- GaAlSb2 (Cm), +3.6% uniaxial strain along [100]: DFT-PBEsol electron effective mass m* 0.03 m0
- hexagonal Na2LiSbO4 (P-6m2, No. 187), +0.5% (0001) biaxial strain: r²SCAN+D3(BJ) V/N 12.6 Å³/atom
- monoclinic SnZr3S2Se6 (Pm, No. 6): PET-MAD-S 1.6+D3(BJ) (machine-learned potential) (remark: without LO-TO splitting) highest phonon wavenumber at q = 0 (without LO–TO splitting) 317 cm-1
- Y2HfZrO7 (Cm): DFT-PBEsol hole eff. mass (directional harmonic avg.) 1.708 m0
- rhombohedral Pb3HgSe4 (R-3m, No. 166): PET-MAD-S 1.6 (machine-learned potential) ΔH_f -0.54 eV/atom
- cubic CrN: DFT (LDA) (remark: not the ground state) magnetic moment 0.65 μB/atom
- tetragonal Hf2SnSiO8 (I-4m2, No. 119), -3% (001) biaxial strain: DFT-PBE (remark: without LO-TO splitting) highest phonon wavenumber at q = 0 (without LO–TO splitting) 947 cm-1
- orthorhombic Cd3S2Se (Imm2, No. 44): r²SCAN+D3(BJ) ΔH_f -0.81 eV/atom
- rhombohedral In3V2As3 (R32, No. 155): DFT-PBEsol lattice parameter along the a axis 7.852 Å, unit-cell parameter c 8.620 Å, volumetric mass density 7.263 g/cc, ⟨d_NN⟩ 2.640 Å
- LaYS3 (P3m1), -0.5% uniaxial strain along [11-20]: HSE06@PBE calculated lowest direct bandgap 3.127 eV; vs measured: unstrained LaYS3 (P21/m): band gap 2.0 eV (at an unstated temperature)
- GaAs, 2D sheet: RPBE (remark: doubtful) workfunction 5.07 eV
- zincblende AlN, -1% (111) biaxial strain: vdW-DF-C09 strain energy 3.218 meV per atom, ⟨σ_∥⟩ (tension positive) -4.974 GPa